crystal	symmetry	case	method	remark	result	measured
D019 titanium trialuminide	-	-	HSE06	-	density of states within about 0.4 eV of the Fermi level 0.378 states/eV per atom	-
BeZn3Te4	I-42m	(100) surface, 14.9 Å film	HSE06	-	electron affinity 4.2 eV	-
BiCu2AgF8	I422	neutral F vacancy, 24-atom cell, chemical potentials of the pure elements	HSE06	doubtful: it includes the strain energy of another functional's geometry	formation energy 3.7 eV	-
Pd3Rh2	-	(0001) film, slab thickness ca. 11 Å, Miller indices {111} in the underlying cubic lattice, Ru substitution at the outermost Rh positions	HISS	-	calculated band gap 0.0 eV	-
CuPt3	P4/mmm	-	r2SCAN+SOC	doubtful: it includes the strain energy of another functional's geometry	formation energy -0.1 eV/atom	-
Hf4InC2As	P-6m2	(11-20) surface, 5.0 Å film	PBEsol	-	density of states within about 0.2 eV of the Fermi level 0.631 states/eV per atom	-
Rh2LaSi2N(100)	I4/mmm	8.0 Å thin film	PET-OMat-S (machine-learned potential)	-	surface energy 1.6 J/m2	-
Ag4SnSb	P4/mmm	-	r2SCAN	-	formation energy 0.1 eV/atom	-
wolframite-type gallium tantalate	-	Zn dopant on a Ta site, site fraction 1/4	WC	-	net spin moment of the cell 3 μB; largest spin moment on one atom 0.412 μB	-
Al5Ag	P3m1	-	vdW-DF2	-	density of states within about 0.4 eV of the Fermi level 0.367 states/eV per atom	-
TiB (titanium monoboride)	Cmcm	(100) surface, 8.1 Å thin film	rMS-RPBEl	doubtful: it includes the strain energy of another functional's geometry	surface energy 3.2 J/m2	-
SnGe5	P-4m2	Al dopant on a Ge site (site 3 of 6), site fraction 1/20	SG4	-	density of states within about 0.4 eV of the Fermi level 0.158 states/eV per atom	-
Co3Fe(11-20)	R-3m	6.2 Å thin film	MEAM (force field)	-	surface energy 2.2 J/m2	-
Zn3CdMgTe5(11-20)	R3m	4.4 Å thin film	r2SCAN	-	electron affinity 2.9 eV	-
Al2MoW5	P-4m2	-	HISS	-	density of states within about 0.4 eV of the Fermi level 0.308 states/eV per atom	-
Al3Cu3Pt4(11-20)	P3m1	6.2 Å thin film	r2SCAN+SOC	-	work function 4.8 eV	-
GaFe6Ge	P-6m2	neutral Fe vacancy (site 2 of 2), 24-atom cell, chemical potentials of the pure elements	MACE-MPA-0 (machine-learned potential)	-	formation energy 1.0 eV	-
B4PAs2Sb	R3m	(11-20) surface, 8.5 Å film	PBEsol	doubtful: the cell isn't fully relaxed	electron affinity 4.8 eV	-
B8P2As2BiSb3	Pm	-	PBEsol	-	volume 15 Å³/atom	-
Zn3MgTe4(11-20)	P3m1	10.8 Å thin film	sX-LDA	-	calculated smallest direct gap 2.560 eV	bulk Zn3MgTe4 (alloy, F-43m): band gap 2.4 eV (UV-vis-NIR transmittance)
InAu12Sb3	Fmm2	-	PET-OMat-S (machine-learned potential)	doubtful: it relaxed to a cell whose proportions differ from the given one's by over 8%	volume 20 Å³/atom	-
AlSc5YN7	Cm	C dopant on a N site (site 2 of 7), site fraction 1/14	r2SCAN	-	net spin moment of the cell 1 μB; largest spin moment on one atom 0.465 μB	-
NbSn3S8	C2/m	sheet, 1 layer	r2SCAN+D3(BJ)	-	mean distance to the nearest neighbour 2.522 Å; height between the outermost atoms 3.029 Å; lattice constant a 3.583 Å; lattice constant b 12.82 Å	-
SnAl6ZnN8	P-42m	Pb dopant on an Al site (site 3 of 3), site fraction 1/12	PBEsol	doubtful	calculated widest gap near the Fermi level 0.994 eV	-